revPBE gives Na3Li3As2 (space group P3m1) (remark: doubtful: it includes the strain energy of another functional's geometry) a heat of formation of -0.48 eV per atom.

PBE+D3(BJ) predicts that BiSbTe3 (space group Cm) has a heat of formation of -0.12 eV per atom.

PET-MAD-S 1.6 (machine-learned potential) gives ordered Si<sub>0.5</sub>Ge<sub>0.5</sub>Se<sub>0.5</sub>S<sub>1.5</sub> (space group P1) a heat of formation of -0.55 eV per atom.

SevenNet-l3i5 (machine-learned potential) predicts that SnMgO<sub>2</sub> (space group P4/nmm) (remark: doubtful: it includes the strain energy of another functional's geometry) has a heat of formation of -1.77 eV per atom.

LAK gives PtLaSi (space group I4<sub>1</sub>md) (remark: doubtful: it includes the strain energy of another functional's geometry) a heat of formation of -1.21 eV per atom.

SevenNet-0 (machine-learned potential) gives ordered Hf<sub>0.5</sub>Ti<sub>0.5</sub>O<sub>2</sub> (space group P-42<sub>1</sub>m) a heat of formation of -3.30 eV per atom. Experiment gives HfTiO4 (orthorhombic alpha-PbO2 type, disordered, Pbcn) a formation enthalpy of -2034 kJ/mol (powder, 298 K, oxide-melt solution calorimetry with tabulated oxide enthalpies).

r²SCAN predicts that ordered Mg<sub>0.2</sub>Zn<sub>0.8</sub>O (space group I-4m2) (remark: doubtful: it includes the strain energy of another functional's geometry) has a heat of formation of -1.90 eV per atom.

PBEsol predicts that ordered Hf<sub>0.25</sub>Zr<sub>0.75</sub>O<sub>2</sub> (space group Pm-3m) has a heat of formation of -3.51 eV per atom.

SevenNet-l3i5 (machine-learned potential) gives Al<sub>3</sub>Cu<sub>2</sub>Co (space group Fmm2) a heat of formation of -0.18 eV per atom.

PBEsol predicts that ordered LuIn<sub>0.5</sub>Ga<sub>0.5</sub>O<sub>3</sub> (space group P-6m2) (remark: doubtful) has a heat of formation of -2.79 eV per atom.

rev-vdW-DF2 gives ordered Sn<sub>0.5</sub>Ge<sub>0.25</sub>Si<sub>0.25</sub> (space group Pm) a heat of formation of 0.10 eV per atom.

r²SCAN gives CaMgNH (space group C2) a heat of formation of -0.83 eV per atom.

r2SCAN+D3(BJ) predicts that MgZnO2 (space group P3m1) has a heat of formation of -2.32 eV per atom.

PET-OMAD-S (machine-learned potential) gives CaMg2AsBi (space group P3m1) a heat of formation of -0.73 eV per atom.

r²SCAN predicts that FeRuBi<sub>2</sub>O<sub>6</sub> (space group R3) (remark: doubtful: it includes the strain energy of another functional's geometry) has a heat of formation of -1.27 eV per atom.

SCAN gives TaZrHfN<sub>3</sub> (space group P3m1) (remark: doubtful: it includes the strain energy of another functional's geometry) a heat of formation of -1.64 eV per atom.

PBE predicts that Al<sub>3</sub>AgNa<sub>2</sub>O<sub>6</sub> (space group C2/m) (C2/m-ordered, unlike-pair fraction 56%) (remark: doubtful: it includes the strain energy of another functional's geometry) has a heat of formation of -2.26 eV per atom.

PBE predicts that GeZn<sub>2</sub>PSb (space group P4mm) has a heat of formation of 0.19 eV per atom.

WC predicts that Ca3GeS (space group Pm-3m) (remark: doubtful: it includes the strain energy of another functional's geometry) has a heat of formation of -0.98 eV per atom.

PBEsol gives breithauptite (NiSb) a heat of formation of -0.32 eV per atom. Experimentally, it has a formation enthalpy of -20 kcal/mol (298 K).

MACE-MPA-0 (machine-learned potential) predicts that CoIrRu<sub>2</sub> (space group P3m1) has a heat of formation of 0.04 eV per atom.

revPBE gives CuTa<sub>2</sub> (space group P4/mmm) (remark: doubtful: it includes the strain energy of another functional's geometry) a heat of formation of 0.68 eV per atom.

PBEsol gives CdSiO3 (space group Cm) a heat of formation of -1.94 eV per atom. In experiments on CdSiO3 (monoclinic, P21/c), the formation enthalpy is -1189 kJ/mol (298 K).

PBE predicts that MnCdO<sub>3</sub> (space group I4/mcm) has a heat of formation of -1.35 eV per atom.